Computed values

crystal & space group & case & theory & volume [Å³/atom] & experiment \\
\hline
niobium arsenide & R3m & - & PBEsol & 17.3 & NbAs (I41md): volume = 17.39 Å³/atom (diffraction) \\
Ga$_{2}$In$_{5}$P$_{7}$ & I-4m2 & - & r²SCAN & 24.1 & - \\
CdZn3S4 & P-4m2 & - & r2SCAN+D4 & 20.7 & - \\
Cd$_{3}$Be$_{2}$STe$_{4}$ & Imm2 & P = 4 GPa & PBEsol & 24.9 & - \\
cobalt monosilicide & Pnma & - & OFR2 & 11.3 & - \\
NiMnO$_{2}$ & Cmmm & P = 12 GPa & HSE06 & 9.5 & - \\
AlGa$_{2}$ScN$_{4}$ & I-4 & - & r²SCAN & 11.9 & - \\
BaAgGa3 & Fmm2 & - & r²SCAN & 23.0 & - \\
MgCd3S3Te & Pmn21 & - & MACE-MPA-0 (machine-learned potential) & 27.8 & - \\
V$_{2}$W & Fd-3m & - & optB86b-vdW & 14.0 & - \\
A15 PtTi$_{3}$ & - & -2% (111) biaxial strain & HSE06 & 15.5 & unstrained PtTi3 (Pm-3n): volume = 15.91 Å³/atom (diffraction) \\
SnHgK$_{2}$Se$_{4}$ & I-42m & +1.5% (001) biaxial strain & r2SCANh & 29.7 & unstrained SnHgK2Se4 (I-42m): volume = 28.27 Å³/atom (diffraction) \\